Calculated properties

Q: What does PET-OMat-S (machine-learned potential) give for WPt5 (space group P4/mmm, no. 123)?
A: The volume is 15.6 Å³/atom.

Q: What does rev-vdW-DF2 give for PtTi2Se2Te4 (space group P-6m2, no. 187)?
A: The volume is 26.0 Å³/atom.

Task: estimate the PBEsol result for Mg2ZnHgSe4 (space group Cm, no. 8) (under uniaxial strain of +2% in the [100] direction).
Answer: volume 26.0 Å³/atom

Q: What does PET-MAD-S 1.6 (machine-learned potential) give for δ-MoN (space group P63mc, no. 186) (at p = 15 GPa)?
A: The volume is 9.6 Å³/atom.
When MoN (P63mc) at ambient pressure is measured, the volume is 10.01 Å³/atom (diffraction).

Task: estimate the r2SCAN result for In3Ga3Al4P6Sb4 (space group Cm, no. 8).
Answer: volume 25.3 Å³/atom

Task: estimate the r2SCAN result for HfRu3N4 (space group C2/m, no. 12).
Answer: volume 10.3 Å³/atom

Q: What does PBEsol give for In3AlO6 (space group Cmc21, no. 36)?
A: The volume is 12.0 Å³/atom.

Task: estimate the r2SCAN result for RbGaHf2O6 (space group P4/mmm, no. 123) (biaxial ε∥ = +4.5%, (110) plane).
Answer: volume 15.4 Å³/atom

Task: estimate the SevenNet-l3i5 (machine-learned potential) result for MgCu2GeTe4 (space group Amm2, no. 38).
Answer: volume 29.7 Å³/atom

Q: What does HSE06 give for Zr2Pt2GaBi (space group I-42d, no. 122) (biaxial ε∥ = +1%, (110) plane)?
A: The volume is 21.4 Å³/atom.

Task: estimate the PBEsol result for Cs2CaCd2Te4 (space group C2/m).
Answer: volume 36.7 Å³/atom

Task: estimate the r2SCAN result for In5As2Sb3 (space group Imm2, no. 44).
Answer: volume 32.4 Å³/atom

Task: estimate the r2SCAN result for Pt2NiSi3 (space group R3m) (-1% biaxial strain in the (11-20) plane).
Answer: volume 15.3 Å³/atom

Task: estimate the HSE06 result for LaPdAs (space group P-6m2, no. 187).
Answer: volume 22.3 Å³/atom

Q: What does PET-OMat-S (machine-learned potential) give for WTi2Al3 (space group Amm2) (+2.4% uniaxial strain along [001])?
A: The volume is 16.0 Å³/atom.

Task: estimate the HSE06 result for L12-ordered AgCu3.
Answer: volume 13.5 Å³/atom

Q: What does r2SCAN give for MgV3N (space group Pm-3m, no. 221)?
A: The volume is 12.8 Å³/atom.

Q: What does r2SCAN give for MoNi2Zn (space group P4/mmm, no. 123)?
A: The volume is 12.3 Å³/atom.

Q: What does HSE06 give for Na4K2I5Cl (space group C2/m, no. 12)?
A: The volume is 35.7 Å³/atom.

Q: What does LDA give for SNF3 (space group Pnma, no. 62) (at p = 2 GPa)?
A: The volume is 11.7 Å³/atom.

Q: What does PBEsol give for AlRhCu2Ni2 (space group Imm2, no. 44)?
A: The volume is 11.9 Å³/atom.

Q: What does r2SCAN give for Ga7AlAs2Sb6 (space group Pm) (+1.6% biaxial strain in the (001) plane)?
A: The volume is 27.8 Å³/atom.

Task: estimate the r2SCAN result for Hf3TiC2Se2 (space group P-3m1, no. 164).
Answer: volume 15.2 Å³/atom

Q: What does r2SCAN give for SnSb3 (space group R-3m, no. 166) (under uniaxial strain of +1% in the [11-20] direction)?
A: The volume is 30.8 Å³/atom.

Q: What does r2SCAN give for In3GaN3Sb (space group Amm2, no. 38)?
A: The volume is 18.6 Å³/atom.

Q: What does PBEsol give for Pb5CdSeTe5 (space group P3m1, no. 156)?
A: The volume is 31.4 Å³/atom.

Q: What does MEAM (force field) give for MnCo4Fe4 (space group I4/mmm, no. 139)?
A: The volume is 11.5 Å³/atom.

Q: What does PET-OMat-S (machine-learned potential) give for Sr2CrTaO6 (space group P4/mbm, no. 127) (remark: not the ground state)?
A: The volume is 12.7 Å³/atom.

Task: estimate the SOGGA result for Sb6TeSe3 (space group Pm, no. 6).
Answer: volume 27.3 Å³/atom

Q: What does PET-OMat-S (machine-learned potential) give for Zr4Ir2Co (space group R-3m, no. 166) (biaxial ε∥ = +1%, (0001) plane)?
A: The volume is 19.4 Å³/atom.

Q: What does r2SCAN give for CoPd2IrGe8 (space group C2, no. 5)?
A: The volume is 16.2 Å³/atom.

Q: What does r2SCAN give for γ′-TaCo3 (under uniaxial strain of -3% in the [111] direction)?
A: The volume is 11.5 Å³/atom.
Experimentally, unstrained TaCo3 (Pm-3m) has a volume of 12.36 Å³/atom (diffraction).